First-principles data

PBE0@PBE predicts that CdMg3F8 in Cmmm (+3% uniaxial deformation along [100]) has a computed direct gap E_g,dir of 8.125 eV.

GW (G₀W₀@PBE) gives cubic TiSrO3 (-4.5% equibiaxial strain in (001), other strain components zero) a computed direct gap E_g,dir of 3.762 eV. In the lab, unstrained TiSrO3 (Pm-3m) shows a smallest direct gap of 3.74 eV (photoelectrolysis quantum efficiency).

PBE predicts that PbZrBa2O6 in P4/mmm has a computed direct gap E_g,dir of 0.995 eV.

HSE06@PBE gives a sheet of Bi a computed direct gap E_g,dir of 1.025 eV.

MS2 predicts that a freestanding sheet of Mo2S3Se (isotropic in-plane strain of +1%) has a computed direct gap E_g,dir of 1.617 eV.

PBEsol gives Ti2SrBaO6 in P4/mmm (+3% biaxial strain parallel to (001)) a computed direct gap E_g,dir of 1.838 eV. As measured, Ti2SrBaO6 (alloy, Pm-3m) has a smallest direct gap of 3.96 eV (film, optical transmittance).

r2SCAN gives AlNaH4 in I4_1/a a computed direct gap E_g,dir of 5.337 eV.

r2SCAN predicts that HfZr2TiO8 in I-42m (-3% uniaxial strain along [100]) has a computed direct gap E_g,dir of 4.041 eV.

HSE06 predicts that InAl4BN6 in P3m1 has a computed direct gap E_g,dir of 2.412 eV.

PBE gives LiNbO3-type MgSiO3 (-3% uniaxial deformation along [0001]) a computed direct gap E_g,dir of 5.378 eV. In experiments on unstrained MgSiO3 (enstatite, Pbca), the band gap is 8.8 eV (300 K, normal-incidence specular reflectance).

LDA predicts that monoclinic In2Ge2O7 has a computed direct gap E_g,dir of 1.931 eV. As measured, it has a band gap of 4.43 eV.

PBEsol predicts that FeSi-type OsSi in P2_13 (+2% biaxial strain parallel to (111)) has a computed direct gap E_g,dir of 0.500 eV. In experiments on unstrained OsSi (cubic, P213), the band gap is 0.34 eV.